Calculated properties

ZrCo5 (Cmmm) / EAM (force field) / atomic volume 12.6 Å^3/atom
MnCoNi14 (Amm2), [010] axis strained uniaxially by -1.2% / DFT-r2SCAN / atomic volume 10.7 Å^3/atom
AuCrTe2 (Cm) / DFT-r2SCAN (remark: not the ground state) / atomic volume 26.1 Å^3/atom
AuAgSn4 (Imma) / DFT-r2SCAN / atomic volume 25.4 Å^3/atom
InAl4AsSb4 (I-4), under 1 GPa / DFT-HSE06 / atomic volume 28.4 Å^3/atom
body-centered cubic vanadium metal, [111] axis strained uniaxially by +2.25% / HISS / atomic volume 12.8 Å^3/atom; vs observed: unstrained V (Im-3m): volume = 13.82 Å³/atom (diffraction)
CdIn4P4S (R3m), +1% (0001) biaxial strain / DFT-r2SCAN / atomic volume 26.1 Å^3/atom
Yb4Bi2O (I4/mmm) / MACE-MPA-0 (machine-learned potential) / atomic volume 26.6 Å^3/atom
TaReTe4 (Amm2) / r2SCAN+rVV10 / atomic volume 26.6 Å^3/atom
Sr3GeO (Pnma), under 4 GPa / DFT-PBEsol / atomic volume 23.6 Å^3/atom; vs observed: Sr3GeO (Pnma) at ambient pressure: volume = 25.73 Å³/atom (diffraction)
CaRhPdGe2 (I-4m2) / DFT-HSE06 / atomic volume 18.1 Å^3/atom
TiMn2S6 (C2/m), under 2 GPa / r2SCAN+rVV10 / atomic volume 18.0 Å^3/atom
C14H12O8S4 (P-1), [001] axis strained uniaxially by -1% / rVV10 / atomic volume 11.0 Å^3/atom; vs observed: unstrained C14H12O8S4 (P-1): volume = 11.43 Å³/atom (100 K, diffraction)
TiCoNi2Ge2 (P4mm) / PET-OMat-S (machine-learned potential) / atomic volume 13.4 Å^3/atom
HgTl4P4Te (R3m) / DFT-PBEsol / atomic volume 28.5 Å^3/atom
Ga6P2AsSb3 (P3m1), +2% (0001) biaxial strain / PET-MAD-S 1.6 (machine-learned potential) / atomic volume 25.7 Å^3/atom
Pb2CdSnSe2S2 (Pm), -1.6% (100) biaxial strain / DFT-PBEsol / atomic volume 24.5 Å^3/atom
CFN (Imm2) / r2SCAN+D3(BJ) (remark: doubtful) / atomic volume 15.9 Å^3/atom
Ti2NbMoSi4 (Pmmm) / vdW-DF2 / atomic volume 16.0 Å^3/atom
LaMnAl6 (P4/mmm), spins alternating (110) planes / DFT-PBEsol / atomic volume 18.9 Å^3/atom
UGeS (I4/mmm) / DFT-r2SCAN (remark: doubtful) / atomic volume 21.0 Å^3/atom; vs observed: UGeS (P4/nmm): volume = 20.11 Å³/atom (diffraction)
Ba5As2OTe (P4/mmm) / vdW-DF3-opt1 / atomic volume 34.9 Å^3/atom
InGa3AsBi3 (Amm2) / DFT (LDA) / atomic volume 29.7 Å^3/atom
Zr3In2Ga (P4/mmm), [100] axis strained uniaxially by -2.25% / DFT-r2SCAN / atomic volume 20.6 Å^3/atom